Calculated properties

Crystal & Space group & Case & Functional & Remark & Result & measured \\
\hline
Rb$_{2}$PdH$_{6}$ & Fm$\bar{3}$m, No. 225 & pressurized to 3 GPa & PBEsol+D3(BJ) & without LO-TO splitting & highest optical phonon frequency at Γ 1984 cm-1 & - \\
Ba$_{2}$SrRuS$_{6}$ & R$\bar{3}$, No. 148 & - & PBEsol & not the ground state & enthalpy of formation -1.17 eV atom⁻¹ & - \\
ScGa$_{2}$AlN$_{4}$ & P2/m, No. 10 & - & TM & - & enthalpy of formation -0.86 eV atom⁻¹ & - \\
CaScNi$_{2}$Al$_{4}$ & Amm2, No. 38 & - & r2SCAN & - & mass density 3.802 g/cc; average nearest-neighbor distance 2.502 angstrom; lattice parameter a 6.878 angstrom; unit cell dimension b 4.009 angstrom; lattice parameter c 9.834 angstrom; average of the 13 shortest interatomic distances from the Ca site 3.090 angstrom & - \\
Cd$_{4}$SSe$_{3}$ & Pm, No. 6 & - & evGW0@r2SCAN & - & calculated E$_{g}$ 1.51 eV & - \\
ZrSi (zirconium monosilicide) & Fm$\bar{3}$m, No. 225 & - & PBEsol & - & electron-phonon mass enhancement parameter λ 0.241; mean free path of electrons at 300 K 12.70 nm & - \\
MgO (magnesium oxide) & P3m1, No. 156 & same cell size and shape as ZnO & HSE06 & - & calculated E$_{g}$ 5.25 eV & unstrained MgO (Fm-3m): band gap 7.8 eV (direct) \\
Li$_{3}$AgIn$_{2}$Cl$_{6}$ & C2, No. 5 & - & HSE06 & doubtful: it includes the strain energy of another functional's geometry & E$_{mix}$ (ref. Li$_{2}$InCl$_{3}$ and Ag$_{2}$InCl$_{3}$, both Immm) 3.280 meV atom⁻¹ & - \\
monoclinic As1 Cd2 Cl1 I2 Mg1 & Pm & - & r2SCAN & - & ε$_{s}$ 8.0 & - \\
CoBiS & Pmn21 & +1.5% biaxial strain in the (010) plane & HSE06 & without LO-TO splitting & highest optical phonon frequency at Γ 332 cm-1 & - \\
KIn3F4 & Pm & - & r2SCAN & - & mass density 4.727 g/cc; average nearest-neighbor distance 2.315 angstrom; lattice parameter a 5.740 angstrom; unit cell dimension b 4.697 angstrom; lattice parameter c 6.019 angstrom; β (conventional cell) 95.81 deg & - \\
Mg$_{3}$Se$_{2}$Te & Imm2, No. 44 & - & SevenNet-0 (machine-learned potential) & - & enthalpy of formation -1.12 eV atom⁻¹ & - \\
Mo$_{2}$Zn & P$\bar{3}$m1, No. 164 & - & r2SCAN & - & mass density 9.431 g/cc; average nearest-neighbor distance 2.656 angstrom; lattice parameter a 4.438 angstrom; lattice parameter c 2.656 angstrom; average of the 14 shortest interatomic distances from the Zn site 2.867 angstrom & - \\
MnCo$_{4}$Cd$_{2}$In & Pmmm, No. 47 & same cell size and shape as MnCo$_{4}$Al$_{2}$In & r2SCAN & - & D(E) averaged from about 0.2 eV below to about 0.2 eV above E$_{F}$ 0.485 states/eV per atom; DOS spin polarization near E$_{F}$ -27.72 %; highest spin moment of any atom 3.356 μB & - \\
CuIn$_{4}$ & Pm$\bar{3}$m, No. 221 & - & rev-vdW-DF2 & - & cell volume per atom 26.6 Å3/atom & - \\
K$_{4}$NaAg$_{3}$O$_{4}$ & I$\bar{4}$2m, No. 121 & - & WC & - & cell volume per atom 16.8 Å3/atom & - \\
NbZr$_{2}$SiC$_{4}$ & P3m1, No. 156 & - & TM & - & D(E) averaged from about 0.2 eV below to about 0.2 eV above E$_{F}$ 0.403 states/eV per atom & - \\
In3GaP3As & Amm2 & +1% biaxial strain in the (001) plane & GW (G₀W₀@r2SCAN) & - & calculated E$_{g}$ 1.16 eV & - \\
trigonal IrAgCs₂Cl₆ & P3̄m1 & - & r2SCAN & - & enthalpy of formation -1.38 eV atom⁻¹ & - \\
TeO$_{3}$ (tellurium trioxide) & R$\bar{3}$c, No. 167 & uniaxially strained by -0.8% along [0001] & evGW@r2SCAN & - & calculated E$_{g}$ 4.10 eV & unstrained TeO3 (R-3c): band gap 3.1 eV (reanalysis of a published diffuse reflectance spectrum) \\
W2NiPt & Pmmm & - & HSE06 & - & D(E) averaged from about 0.2 eV below to about 0.2 eV above E$_{F}$ 0.457 states/eV per atom; mean Fermi speed 5.290 10⁵ m/s & - \\
KAgO$_{2}$ & C2/c, No. 15 & biaxial ε$_{∥}$ = +0.5%, (001) plane & HSE06 & - & calculated direct band gap 3.203 eV & - \\
TiTaVRh & F$\bar{4}$3m, No. 216 & - & PBEsol & - & softest optical mode frequency at q = 0 (negative if unstable) 179.6 cm-1; electron-phonon mass enhancement parameter λ 0.347; mean free path of electrons at 300 K 6.817 nm & - \\
Ta$_{3}$W & Cmcm, No. 63 & - & PBEsol & - & cell volume per atom 17.1 Å3/atom & - \\